Calculated properties

WMo$_3$S$_8$ [Pmm2] | rev-vdW-DF2 | energy of formation -1.02 eV per atom
Li$_2$TlBiCl$_6$ [Fm$\bar{3}$m] | GGA-PBEsol | volume 35.0 Å³ per atom
Al$_2$InGa$_3$As$_6$ [P31m], +1.6% biaxial strain in the (0001) plane | PBE+D3(BJ) | calculated smallest direct gap 0.310 eV
Ga$_2$NbSbO$_8$ [Cm], on the lattice of Al2NbSbO8 | r²SCAN | mean electron mass 0.49 electron masses
iron monoaluminide (FeAl) [Pm$\bar{3}$m], +1.6% biaxial strain in the (001) plane, other dimensions held | GGA-PBE | density of states within about 0.2 eV of the Fermi level 1.162 states/eV per atom | mean Fermi velocity 2.927 10⁵ m/s | spin polarisation near the Fermi level -76.64 % | largest spin moment on one atom 0.765 μB | energy relative to the unstrained cell 7.139 meV/atom | mean in-plane stress, positive in tension 5.811 GPa [lab value: unstrained FeAl (Pm-3m): ordered moment 0 μB (for Fe)]
HfZrTaN3 [P-3m1] | HSE | calculated band gap 0.00 eV
cubic lanthanum orthoferrite [Pm$\bar{3}$m] | PW91 | net moment 0.61 μB per atom [lab value: LaFeO3 (orthorhombic perovskite, Pnma): saturation moment per atom 0.0088 μB (single crystal, in a saturating field, weak ferromagnetic moment of canted antiferromagnet, bulk)]
HfZrP$_2$I$_2$, two-dimensional (2D) nanosheet | HSE06@PBE | calculated band gap 2.55 eV
GaAlN$_2$ [P3m1], +1% biaxial strain in the (0001) plane, other dimensions held | GW (G₀W₀@PBEsol) | calculated smallest direct gap 4.156 eV
NbTaN$_2$ [P$\bar{6}$m2], on the lattice of NbVN2 | WC | density of states within about 0.2 eV of the Fermi level 0.102 states/eV per atom
Ir2GaSb [P-6m2] | GGA-PBE | volume 18.4 Å³ per atom
MnTaSe$_2$Te$_2$ [P$\bar{6}$m2] | LDA (remark: not the ground state) | density of states within about 0.2 eV of the Fermi level 0.743 states/eV per atom | spin polarisation near the Fermi level -12.57 % | largest spin moment on one atom 2.901 μB
TiZr3O8 [I4/mmm] | HSE | calculated smallest direct gap 3.316 eV
HfTi3O8 [Cm], -1.5% biaxial strain in the (100) plane, other dimensions held | GGA-PBE | calculated band gap 2.86 eV
Sn3ReS4Se4 [P3m1], at 4 GPa | PBE+D3(BJ) | lattice constant a 3.518 Å | lattice constant c 22.80 Å | density 6.704 g/cm³ | mean distance to the nearest neighbour 2.597 Å | mean distance from the Sn site to its 6 nearest neighbours 2.646 Å
Hf4SeS3Te4, sheet | r²SCAN | work function 4.66 eV
LiScBr$_4$ [Cmmm] | LDA | volume 25.2 Å³ per atom
Sn$_2$Si$_7$C [P1] | GFN1-xTB (tight binding) | volume 20.6 Å³ per atom
4H-silicon carbide, at 3 GPa | GGA-PBEsol | lattice constant a 3.065 Å | lattice constant c 10.03 Å | density 3.264 g/cm³ | mean distance to the nearest neighbour 1.876 Å | shortest distance from C to its first shell of neighbours 1.875 Å | longest distance from C to its first shell of neighbours 1.886 Å [lab value: SiC (4H, P63mc) at ambient pressure: a = 3.08 Å (may contain about 1 at% Al, X-ray diffraction), density 3.21 g/cm³]
wurtzite aluminum antimonide, -2.4% biaxial strain in the (0001) plane | PBE+D4 | energy relative to the unstrained cell 13.16 meV/atom | mean in-plane stress, positive in tension -3.121 GPa
WMoN$_2$ [P6$_3$/mmc] | LDA | density of states within about 0.2 eV of the Fermi level 0.339 states/eV per atom
HgCuBr$_2$ [P$\bar{4}$m2] | PBE+D3(BJ) (remark: without LO-TO splitting) | top optical phonon 144 cm⁻¹
rock-salt cadmium telluride | LDA | density of states within about 0.2 eV of the Fermi level 0.451 states/eV per atom | mean Fermi velocity 6.088 10⁵ m/s
Al3Cu [I4/mmm] | PBE+D3(BJ) | volume 14.5 Å³ per atom
Pd3Au3Sn2 [R-3m] | GGA-PBE | density of states within about 0.2 eV of the Fermi level 0.408 states/eV per atom
InScO$_3$ [P3m1] | PBE+D3(BJ) | shear modulus (Hill average) 28.84 GPa | Young's modulus (Hill average) 79.23 GPa | elastic constant C11 230.3 GPa | elastic constant C12 140.5 GPa | elastic constant C13 83.49 GPa
Pb$_2$Si [Imm2], -1.5% uniaxial strain along [100] | LAK | density of states within about 0.2 eV of the Fermi level 0.191 states/eV per atom | energy relative to the unstrained cell 0.840 meV/atom | uniaxial stress, positive in tension -0.425 GPa
MgZnO$_2$ [Pmn2$_1$] | SevenNet-l3i5 (machine-learned potential) | energy of formation -2.04 eV per atom
RuPdSi4 [R-3m], on the lattice of RuCoSi4 | GGA-PBE | density of states within about 0.2 eV of the Fermi level 0.345 states/eV per atom
Mg4S2SeTe [P3m1] | GGA-PBEsol | mean electron mass 0.22 electron masses
Ti3Ta3C4Si2 [P3m1], +1.6% biaxial strain in the (0001) plane, other dimensions held | GGA-PBE | mean distance to the nearest neighbour 2.265 Å | shortest distance from Ta to its first shell of neighbours 2.186 Å | longest distance from Ta to its first shell of neighbours 2.259 Å
Pb2TiSnO6 [I4mm], -1% uniaxial strain along [100] | GGA-PBEsol | energy relative to the unstrained cell 0.930 meV/atom | uniaxial stress, positive in tension -2.114 GPa